First-principles data

1. rhombohedral Ti<sub>4</sub>CrC<sub>5</sub> (space group R-3m, no. 166), (0001) in-plane biaxial strain of -0.5%: LAK density of states within about 0.2 eV of the Fermi level 0.241 states/eV per atom, spin polarisation near the Fermi level 49.52 %, largest spin moment on one atom 2.074 μB
2. trigonal Ga<sub>8</sub>N<sub>5</sub>P<sub>3</sub> (space group P3m1, no. 156): DFT-PBE volume 14.9 Å³/atom
3. corundum-type Ti<sub>2</sub>O<sub>3</sub> (space group R-3c, no. 167), +1.5% strain along [0001], no Poisson relaxation: GFN1-xTB (tight binding) density of states within about 0.2 eV of the Fermi level 1.865 states/eV per atom, energy relative to the unstrained cell 1.818 meV/atom, uniaxial stress, positive in tension 2.808 GPa
4. tetragonal Zr<sub>2</sub>CN (space group P4/mmm, no. 123), P4/mmm ordering, 67% unlike pairs: RPBE calculated band gap 0.00 eV
5. MoSeTe, sheet: DFT-HSE06 (remark: doubtful) ionization energy 5.90 eV
6. trigonal Fe<sub>3</sub>CoNi<sub>2</sub> (space group P3m1, no. 156): EAM (force field) (remark: without LO-TO splitting) top optical phonon 290 cm-1
7. Pt3Se4Te2 (space group P3m1), -1% biaxial strain in the (0001) plane: rev-vdW-DF2 volume 21.8 Å³/atom
8. orthorhombic HfTaSi<sub>4</sub> (space group F222, no. 22): DFT-r2SCAN (remark: doubtful: it includes the strain energy of another functional's geometry) energy of formation -0.45 eV/atom
9. hexagonal ZnSnN<sub>2</sub> (space group P-6m2, no. 187): DFT-PBE (remark: doubtful) density of states within about 0.2 eV of the Fermi level 0.123 states/eV per atom
10. wurtzite InN, (0001) in-plane biaxial strain of -0.75%: DFT-PBEsol (remark: without LO-TO splitting) top optical phonon 570 cm-1; vs experiment: InN (F-43m): highest zone-centre phonon 457 cm⁻¹ (film, Raman scattering)
11. orthorhombic CuBiH<sub>4</sub> (space group Cmmm, no. 65), P = 3 GPa: PBE+D3(BJ) density of states within about 0.2 eV of the Fermi level 0.233 states/eV per atom
12. orthorhombic WVO<sub>4</sub> (space group Cmmm, no. 65): DFT-r2SCAN (remark: doubtful: it includes the strain energy of another functional's geometry) energy of formation -2.42 eV/atom
13. orthorhombic Nb<sub>3</sub>MoO<sub>8</sub> (space group Cmmm, no. 65), (100) in-plane biaxial strain of -2%: SevenNet-0 (machine-learned potential) energy relative to the unstrained cell 13.44 meV/atom, mean in-plane stress, positive in tension -9.291 GPa
14. monoclinic TiSiC<sub>2</sub> (space group Cm, no. 8): MACE-MPA-0 (machine-learned potential) volume 11.7 Å³/atom
15. hexagonal Mg<sub>2</sub>Bi (space group P-6m2, no. 187): PBE+D3(BJ)+SOC density of states within about 0.2 eV of the Fermi level 0.557 states/eV per atom, mean Fermi velocity 7.778 10⁵ m/s
16. cubic Ni (space group Fm-3m, no. 225), Fmmm input geometry: DFT (LDA) calculated band gap 0.00 eV; vs experiment: band gap 0 eV (a metal, no gap)